DFT (r2SCAN) gives PdLiIn2 [Fm-3m] a D(E) averaged from about 0.2 eV below to about 0.2 eV above EF of 0.250 states/eV per atom, an average Fermi velocity of 11.13 10⁵ m/s, a Drude ħω_p (rms average over x, y and z) of 7.012 eV and an orientationally averaged ρλ figure of merit of 12.21 10⁻¹⁶ Ω m².

HLE16 predicts that CaSiTeO₆ [P-6c2, No. 188] has a relative permittivity εr (electronic contribution, averaged over directions) of 3.045, a directionally averaged long-wavelength refractive index of 1.745 and a birefringence (ne − no) of -0.185.

DFT (r2SCAN) gives Li3RhO4 [Cmmm] (+2% biaxial strain in the (010) plane) a highest phonon frequency at q = 0 for the cell used in the calculation of 683.0 cm-1, a maximum spin magnetic moment on a single atom of 0.938 μB, a strain energy of 3.720 meV/atom and a half-trace of the in-plane stress tensor (compression negative) of 3.263 GPa.

r²SCAN+D3(BJ)+SOC gives CuCOBr [Pmn2₁, No. 31] an average volume per atom of 19.5 A^3/atom.

As measured, unstrained GeO2 (rutile, P42/mnm) has a band gap of 4.68 eV (10 K, optical absorption). DD-RSH-CAM gives β-cristobalite-type GeO₂ [I-42d, No. 122] (+2.4% uniaxial strain along [001], other dimensions held) a theoretical lowest direct band-gap energy E_dir of 8.774 eV.

hybrid DFT (HSE06) predicts that AuBiOTe [Cmme, No. 67] (at 4.5 GPa) has a longest O–neighbour distance in the first coordination sphere of 2.341 Å and a dilatation ΔV/V of -5.005 %.

DFT (PBEsol) gives Zr₃HfCN₃ [P4mm, No. 99] a minimum optical phonon frequency ω_min at the Γ point (imaginary modes negative) of 124.4 cm-1, a phonon contribution to the basal-plane electrical resistivity at 300 K of 14.27 μΩ cm, a c-axis electron-phonon resistivity at 300 K of 16.77 μΩ cm, an e-ph coupling constant of 0.606 and an electron mean free path at 300 K of 6.227 nm.

PET-MAD-S 1.6 (machine-learned potential) gives Zr2Ge [I4/mcm] an average volume per atom of 20.2 A^3/atom.